* In5AlP2As4 (space group Pm), neutral In monovacancy (V_In) (site 4 of 5), supercell size: 24 atoms, reference: pure elements: r2SCAN+D3(BJ) (remark: doubtful: it includes the strain energy of another functional's geometry) defect formation energy 4.38 eV
* In2Al3As5 (space group Imm2): PBEsol a 4.129 angstrom, b lattice parameter 20.63 angstrom, unit cell dimension c 5.833 angstrom, D_calc 4.579 g/cm^3, mean NN distance 2.491 angstrom, shortest interatomic distance 2.457 angstrom
* Sn4Cu3Au (space group P-3m1): PBEsol near-Fermi-level density of states (DOS, window half-width ≈ 0.4 eV) 0.360 states/eV per atom
* Bi2O2S (space group I4/mmm): PBE+D3 formation energy per atom -0.98 eV atom⁻¹
* orthorhombic CrVO4 (space group Cmcm), (110) surface, 4.6 Å thick layer: PET-OMat-S+D3(BJ) (machine-learned potential) specific surface energy 0.62 J m⁻²
* B2 ZrRu (space group Pm-3m): PBEsol a 3.232 angstrom, D_calc 9.460 g/cm^3, mean NN distance 2.799 angstrom, shortest interatomic distance 2.799 angstrom [measured: a = 3.253 Å (diffraction)]
* Hf2Zr2CN3 (space group R-3m), substitutional Sn on the Zr site (Sn_Zr), sublattice concentration 1/8: PBEsol near-Fermi-level density of states (DOS, window half-width ≈ 0.4 eV) 0.292 states/eV per atom
* LaRu2Si2 (space group I4/mmm), neutral Si antisite on the Ru site (Si_Ru), supercell size: 25 atoms, reference: pure elements: PET-OMAD-S (machine-learned potential) defect formation energy 1.08 eV